First-principles data

1. GdB4 [P4/mbm]: DFT-PBE incompressibility 174 GPa; vs measured: bulk modulus = 177.2 GPa (powder, 295 K, diamond-cell XRD to 10 GPa)
2. Nb3KO8 [Cmcm]: r2SCAN+rVV10 incompressibility 73 GPa
3. TaNaO3 [Im-3]: DFT-r2SCAN incompressibility 147 GPa
4. Ir2EuGeAs [I4mm]: DFT-r2SCAN incompressibility 98 GPa
5. Ni2CeLaP2 [P-3m1]: DFT-r2SCAN incompressibility 110 GPa
6. RhRuCaP2 [P4/nmm]: DFT-r2SCAN incompressibility 114 GPa
7. Al2CuLi [Cmcm], spin-restricted: DFT-r2SCAN incompressibility 72 GPa
8. MoW3O8 [P1]: DFT-r2SCAN incompressibility 293 GPa
9. NaLuS2 [P-3m1]: DFT-r2SCAN incompressibility 51 GPa
10. Mg2EuN2 [P-3m1]: DFT-r2SCAN incompressibility 108 GPa
11. Zn2NCl [Pna21]: r2SCAN+rVV10 incompressibility 56 GPa
12. AgPtPd2 [R-3m]: DFT-r2SCAN incompressibility 179 GPa
13. Tl2O [R-3m]: r2SCAN+rVV10 incompressibility 29 GPa
14. B1 CdSe: DFT-r2SCAN incompressibility 70 GPa; vs measured: bulk modulus = 74 GPa (6-coordinate, high-pressure phase)
15. Be3Ir2Hf [P6/mmm]: DFT-PBE incompressibility 190 GPa
16. TaTiAlO6 [P2]: DFT-r2SCAN incompressibility 228 GPa